First-principles data

HSE06@PBE run on Li3PS2Se2 [Fmm2, No. 42], (110) surface plane, 11.6 Å film (remark: doubtful: the step to a band edge, which was taken from another method's bands, may not hold here) finished: theoretical band gap = 3.22 eV
DFT (PBE) run on NiW, film with its surfaces parallel to the (110) planes, about 9 Å thick, with Ru for the outermost W finished: theoretical band gap = 0.00 eV
HSE06 hybrid DFT run on hafnium tetraiodide [P2/c, No. 13] finished: theoretical band gap = 2.86 eV
r2SCAN meta-GGA run on CaBe2P2 [C2/m, No. 12] finished: theoretical band gap = 1.01 eV
HSE06 hybrid DFT run on Y2Ni2SiTe [R3m, No. 160], (11-20) surface plane, 8.6 Å film finished: theoretical band gap = 0.41 eV
DFT (PBEsol) run on Pb2SSe [P3m1, No. 156], (11-20) surface plane, 10.1 Å film finished: theoretical band gap = 1.40 eV [measured: bulk PbS0.5Se0.5 (alloy, Fm-3m): band gap 0.33 eV (300 K)]
HSE06@PBE run on ZnSiN2 [R3m] finished: theoretical band gap = 2.18 eV
r2SCAN+D3(BJ) run on Te2Se [C2] finished: theoretical band gap = 0.57 eV